First-principles data

La₃Pd₄Al₇(201̄) surface (C2/m) / r2SCAN+rVV10 / work function Φ 3.8 eV
FeCo₄Ga(310) surface (C2/m) / DFT-r2SCAN / DFT-r2SCAN adsorption energy of atomic hydrogen -0.63 eV / DFT-r2SCAN adsorption energy of atomic sulfur -2.234 eV / r2SCAN adsorption energy of H relative to that of S 1.60 eV
chalcopyrite AgAlS₂(110) surface / the study of adsorption in HSE06 (starting from r2SCAN's structures) / E_ads of CO (HSE06) -0.46 eV
Li3Ce4O4S4 (I-42m) / DFT-r2SCAN (remark: the magnetic order is undecided) / maximum on-site magnetic moment 0.72 μ_B / μ0M 0.00 T
MnPd₂(010) surface (Cmmm) / DFT-r2SCAN / work function Φ 4.5 eV
CuHg2AlTe4 (Pmn21) / DFT-r2SCAN / total magnetic moment per atom 0.0 μB/atom
Cu3InTe4 (P-4m2) / DFT-r2SCAN / density 6.16 g/cm³ / formation energy ΔEcp relative to the most competing phases 35 meV atom⁻¹ / crystal binding energy relative to isolated atoms 3.09 eV/atom / density of states at the Fermi level 0.46 per eV per atom
ZrCoSn(101̄1) surface (P6̄2m) / DFT-r2SCAN / γ_surf 1.7 J m-2
Fe7Ge3 (R-3m) / DFT-PBEsol / G 99 GPa / modulus of elasticity in tension 258 GPa
white P (P-1) / r2SCAN+rVV10 / atomic volume 26 Å^3/atom; vs lab value: volume 26.47 Å³/atom (158 K, diffraction)
CaCuSeF (P4/nmm) / r2SCAN with spin-orbit coupling / Rashba character of the spin texture around the conduction band minimum in r²SCAN 0.00 % / r2SCAN VBM valley splitting 0.000 meV
NiAs-type PtSn (P63/mmc) / r2SCAN+rVV10 / heat of formation -0.6 eV/atom; vs lab value: formation enthalpy -117.2 kJ/mol (298 K, direct calorimetry)
In2BiAs (I-42d), face: (0 0 1) / a learned potential, on slabs that it relaxed and DFT didn't / area-weighted surface energy of the Wulff shape (MLIP-relaxed slabs, no DFT relaxation) 0.56 J m-2 / Wulff area fraction of the main facet family from slabs relaxed with a machine-learning potential but not with DFT 56 % / flatness of the Wulff construction from slabs optimized with a machine-learned interatomic potential and not with DFT 1.01 / elongation of the Wulff construction from slabs optimized with a machine learning interatomic potential but not with DFT 1 / ECS sphericity from MLFF-relaxed slabs without DFT relaxation 0.93 / area fraction of {001} facets in the Wulff shape (MLIP-relaxed slabs, no DFT relaxation) 3.1 %
LiGa₃As₂Se₂ (P4̄m2) / r2SCAN+rVV10 / density 4.79 g/cm³ / formation energy ΔEcp relative to the most competing phases 13 meV atom⁻¹ / crystal binding energy relative to isolated atoms 3.51 eV/atom
Lu2CCl2 (R-3m) / HSE06+D3 / total magnetic moment per atom 0.0 μB/atom
KBaIr (P4/nmm) / DFT-r2SCAN / computed band gap 0.0 eV
double perovskite Sr₂YRuO₆ / DFT-r2SCAN / elongation of the Wulff shape 1 / flatness of the equilibrium crystal habit 1.02 / area fraction of the dominant facet family in the Wulff shape 27 % / surface energy weighted by Wulff facet area fractions 1.251 J m-2 / formation energy of a 5 nm nanoparticle -2.595 eV/atom / Wulff shape sphericity Ψ 0.93
RbCN₃H₄ (Pnma) / r2SCAN+rVV10 / total magnetic moment per atom 0.0 μB/atom
Ca₆PbO₈ (Fm3̄m) / DFT-HSE06 / atomic volume 15 Å^3/atom
MnFe₇ (I4/mmm) / DFT-r2SCAN / total magnetic moment per atom 2.8 μB/atom
FeCo₂Al₂ (I4/mmm) / DFT-r2SCAN / atomic volume 12 Å^3/atom
Mg2CdO3 (P-3m1), (10-12) surface / the study of adsorption in HSE06+D4 (starting from r2SCAN's structures) / OH adsorption energy (HSE06+D4) 1.89 eV
Bi₂Sn₂Se₅ (P3̄m1) / vdW-DF-cx / density 7.02 g/cm³ / formation energy ΔEcp relative to the most competing phases 3 meV atom⁻¹; vs lab value: Bi2Sn2Se5 (orthorhombic): density 6.7046 g/cm³ (calculated from X-ray cell)
SrEu4O5 (I4/m) / DFT-r2SCAN / heat of formation -3.0 eV/atom